Compound; Symmetry; Case; Theory; Result; expt.
zinc-blende GaP; F-43m; at 1.5 GPa; r2SCAN; hole mass (harmonic mean over directions) 0.229 m_e; GaP (F-43m) at ambient pressure: hole mass = 0.5 m_e (298 K)
D022 TaAl3; -; -; vdW-DF-cx; volume 16 Å³ per atom; volume = 15.75 Å³/atom (293 K, diffraction)
orthorhombic W2NiB2; Immm; -; r2SCAN; formation energy -0.5 eV per atom; -
ZrNi2Al; Fm-3m; -; LDA; volume 13 Å³ per atom; -